[a learned potential, on a structure that the potential relaxed and DFT didn't] Ta4GaBi2 (I4/mmm, #139): mean atomic volume of the structure optimised with a machine-learned potential and not with DFT = 20.90 Å3/atom, E_f (MLIP energy and geometry, not DFT-relaxed) = -0.024 eV per atom, MLP-predicted formation energy with respect to competing phases for a structure relaxed by the MLP only, without DFT = 105 meV atom⁻¹
[HSE06 with spin-orbit coupling] cubic BAs (F-43m): calculated band gap = 1.8 eV [measured: band gap = 1.82 eV (cubic (zinc blende), single crystal, 300 K, UV-visible absorption)]
[GGA-PBEsol] Hf2GeN4 (Fd-3m, #227): shear modulus = 128 GPa, Young's modulus E = 322 GPa
[r2SCAN+U] copper(I) orthovanadate (Cu3VO4) (Pnnm, #58): shear modulus = 38 GPa, Young's modulus E = 103 GPa
[r²SCAN] Zr3NbMoMnGe3 (Pmn21), (103) surface: surface energy = 1.9 J/m²
[r²SCAN] TlUVO6 (P21/c, #14): calculated minimum direct band gap = 2.41 eV
[r²SCAN] SrCu2Al2 (I4/mmm): bulk elastic modulus = 66 GPa
[r²SCAN] CaLaAl2O5F (Pmma): net spin moment = 0.0 μB per atom
[r2SCAN+rVV10] In2Se2S (R3m, #160): calculated band gap = 1.2 eV
[r²SCAN] CuAlP4 (P41, #76): calculated minimum direct band gap = 1.29 eV
[r²SCAN] BaCuAs (P213), (110) surface, slab: large: r2SCAN-calculated hydrogen adsorption energy ΔE_H = -0.30 eV, adsorption energy of CO calculated with the r²SCAN functional = -1.00 eV, ΔE(H*) − ΔE(CO*) computed with r2SCAN = 0.70 eV
[r²SCAN] calcium orthoarsenate (Ca3(AsO4)2) (C2/c, #15), (001)-oriented surface: surface energy = 0.8 J/m²
[HSE] BaSr3Te2Se2 (R-3m, #166): calculated band gap = 2.5 eV
[HSE] Hf5Pt2Cu3In3Sn2 (C2, #5): calculated minimum direct band gap = 0.49 eV, calculated band gap including spin-orbit coupling = 0.18 eV
[r²SCAN] Mo23Rh4Al3 (P4/nmm): volume per atom = 15 Å3/atom
[r²SCAN] K3VO3(O2) (Cm), (110) surface (remark: may be polar): surface energy = 0.5 J/m²